First-principles data

HSE06 hybrid DFT predicts that a (110)-oriented surface of GeIr (#62) (6.0 Å thick) has a computed band gap of 0.0 eV. When bulk GeIr (Pnma) is measured, the band gap is 0 eV (a metal, no gap).
r2SCAN meta-GGA gives Hg2MgO3 (#36) (remark: doubtful: the gap is so narrow that the bands may be crossed or inverted) a computed band gap of 0.0 eV.
SCAN0 gives AsIn2S6SbSe2 (#1) a computed band gap of 3.7 eV.
HSE06 hybrid DFT gives a (001)-oriented surface of Co4Ga3Hf2 (#12) (7.8 Å thick) a computed band gap of 0.0 eV.